DFT results

compound	space group	case	theory	result	experiment
Ni<sub>7</sub>Y<sub>12</sub>	Im-3	-	DFT-r2SCAN	net magnetization 0.2 μB/atom	-
B<sub>3</sub>Np	R-3m	-	DFT-PBE	maximum magnetic moment on an individual atom 2.93 μ_B; μ_0M_s 0.00 T; magnitude of the spin polarization at the Fermi level 0.0 %; energy by which FM order is favored over the best competing order -9 meV per magnetic atom	-
AlNi<sub>4</sub>Si	P-6	-	DFT-r2SCAN	calculated VBM–CBM gap 0.0 eV	-
CuIK<sub>2</sub>O<sub>6</sub>	R3	-	DFT-r2SCAN	magnetization allowing for noncollinear spins 0.00 T; E<sub>FM</sub> − E<sub>min</sub> (minimum over collinear and non-collinear orders) 5 meV per magnetic atom	-
BeNaP	P6<sub>3</sub>/mmc	-	diffusion Monte Carlo on cohesion (with LDA's fixed nodes)	atomisation energy per atom calculated with diffusion QMC 3.18 eV atom⁻¹	-
F<sub>14</sub>Li<sub>2</sub>OTi<sub>2</sub>W	I4<sub>1</sub>/a	-	r2SCAN+rVV10	D<sub>calc</sub> 3.81 g/cm3; energy relative to competing phases 15 meV per atom; atomisation energy per atom 5.17 eV atom⁻¹	-
Ag<sub>2</sub>PbS<sub>4</sub>Si	I-42m	-	DFT-r2SCAN	net magnetization 0.0 μB/atom	-
MgMnO<sub>2</sub>	R-3m	double counting: following, kelvin: 600	PBEsol+DMFT at 600 K	magnetic-ion share of the DMFT DOS at the gap edge where that share is smaller (0 if gapless or if a wide band sets the gap) 0.0 %; mean persistent Mn moment (DMFT) 4.8 μ_B	-
BaCe<sub>2</sub>O<sub>6</sub>Sr	P2<sub>1</sub>/m	-	DFT-HSE06	calculated VBM–CBM gap 4.2 eV	-
Ag<sub>2</sub>NbRbS<sub>4</sub>	P-1	-	DFT-r2SCAN	volume 27 A^3/atom	-
N<sub>6</sub>PSi<sub>2</sub>Ta	P-1	-	DFT-r2SCAN	net magnetization 0.0 μB/atom	-
CsCu3TiSe4	Ama2	-	DFT-PBE	D<sub>calc</sub> 4.86 g/cm3; energy relative to competing phases -13 meV per atom; atomisation energy per atom 3.75 eV atom⁻¹	-
MnMoP	Pnma	-	DFT-r2SCAN	shear elastic modulus 107 GPa; Young's modulus (Y) 272 GPa	-
CePdSb	P63mc	-	DFT-r2SCAN	maximum magnetic moment on an individual atom 1.01 μ_B; μ_0M_s 0.16 T; magnitude of the spin polarization at the Fermi level 72 %; energy by which FM order is favored over the best competing order 2 meV per magnetic atom	CePdSb (phase not stated): ordered moment 0.9 μB (for Ce, low temperature), saturation moment per atom 0.4 μB
Cr<sub>2</sub>Cs<sub>2</sub>PtS<sub>4</sub>	Fmmm	-	DFT-PBE	D<sub>calc</sub> 4.55 g/cm3; energy relative to competing phases 40 meV per atom; atomisation energy per atom 3.85 eV atom⁻¹	-
AsCsHg	P6<sub>3</sub>/mmc	-	r2SCAN+rVV10	volume 34 A^3/atom	-
B<sub>3</sub>O<sub>6</sub>Y	C2	-	DFT-HSE06	calculated E<sub>g</sub>^dir 6.89 eV; D<sub>calc</sub> 2.91 g/cm3; energy relative to competing phases 13 meV per atom	-
Cl<sub>6</sub>Cs<sub>2</sub>LiMo	Imm2	-	r2SCAN+U+rVV10	calculated VBM–CBM gap 3.4 eV	-
AuGeLaPdSn	P4/nmm	-	DFT-PBE	volume 22 A^3/atom	-
ordered RbI<sub>0.5</sub>Cl<sub>0.5</sub>	Fm-3m	-	DFT-HSE06	calculated VBM–CBM gap 5.4 eV	-
Ba2HfZrO6	R-3m	-	DFT-r2SCAN	volume 15 A^3/atom	-
LaIrSi3	I4mm	compare: mixture	RPBE	volume V from the Hammer–Hansen–Nørskov functional (RPBE) 18.58 A^3/atom; RPBE enthalpy of formation ΔH<sub>f</sub> at 0 K -0.828 eV atom⁻¹	volume 17.99 Å³/atom (diffraction)
Nb2CrB6	P6/mmm	-	DFT-r2SCAN	D<sub>calc</sub> 6.33 g/cm3; atomisation energy per atom 6.58 eV atom⁻¹; N(E<sub>F</sub>) 0.24 per eV per atom	-
GeO<sub>5</sub>SrTi	C2/c	-	DFT-r2SCAN	D<sub>calc</sub> 4.69 g/cm3; atomisation energy per atom 5.93 eV atom⁻¹	-